DFT results

Ga6AlAs4Sb3 [P1, triclinic] by HSE06 => theoretical width of the largest electronic gap close to EF 1.041 eV, theoretical occupied-unoccupied gap 1.041 eV
YH2Cl [P6/mmm], neutral Cl vacancy, 32-atom cell by HSE06 => theoretical width of the largest electronic gap close to EF 1.083 eV, theoretical occupied-unoccupied gap 0.000 eV
ordered MoSe0.5Te1.5 [P2/m, monoclinic] by TASK => theoretical width of the largest electronic gap close to EF 0.941 eV, theoretical occupied-unoccupied gap 0.941 eV
YAlN2 [Pna21, orthorhombic], lead-for-yttrium substitution, 1-in-8 replacement by DD-r2SCANH (remark: doubtful) => theoretical width of the largest electronic gap close to EF 1.450 eV
α-As2Te3 [C2/m, monoclinic], niobium-for-arsenic substitution (3-fold site), 1-in-12 replacement by r2SCAN0 (remark: doubtful: a hybrid seldom loses a moment, so this one has probably kept a false state from its start) => theoretical width of the largest electronic gap close to EF 1.076 eV, theoretical occupied-unoccupied gap 1.076 eV, total magnetization of the cell 0.000 μB, largest atomic spin magnetic moment 0.689 μB [observed: undoped As2Te3 (monoclinic, C2/m): band gap = 1.0 eV (0 K)]
Pb2SnSTe2 [P3m1, trigonal], antimony-for-lead substitution (next to 6 Te), 1-in-8 replacement by r2SCAN+SOC => theoretical width of the largest electronic gap close to EF 0.288 eV, theoretical occupied-unoccupied gap 0.000 eV
ordered Cd0.5Zn0.5S0.8Se0.2 [Cm, monoclinic], bismuth-for-selenium substitution (site 2 of 2), 1-in-4 replacement by HSE06 => theoretical width of the largest electronic gap close to EF 0.558 eV, theoretical occupied-unoccupied gap 0.000 eV
ordered Mg0.2Hg0.8Se0.2Te0.8 [Imm2, orthorhombic], neutral tellurium vacancy (site 3 of 4), supercell size: 30 atoms by LDA => theoretical width of the largest electronic gap close to EF 0.664 eV, theoretical occupied-unoccupied gap 0.664 eV
Mg3BN3 [P63/mmc] by GW (G0W0 from PBEsol) => theoretical width of the largest electronic gap close to EF 2.654 eV, theoretical occupied-unoccupied gap 2.654 eV
Sc2CrH6 [Fm-3m, cubic] by rSCAN => theoretical width of the largest electronic gap close to EF 0.731 eV, theoretical occupied-unoccupied gap 0.731 eV
CaWO4 [I41/a], Mn substituting for Ca, 12.5% Mn by DD-PBE0 => theoretical width of the largest electronic gap close to EF 6.570 eV, theoretical occupied-unoccupied gap 6.570 eV, total magnetization of the cell 5 μB, largest atomic spin magnetic moment 4.619 μB
In2S3 [R-3c, rhombohedral], cobalt-for-indium substitution, 1-in-12 replacement by r2SCANh => theoretical width of the largest electronic gap close to EF 1.841 eV, theoretical occupied-unoccupied gap 1.841 eV [observed: undoped In2S3 (I41/amd): band gap = 2.12 eV (powder, optical characterisation)]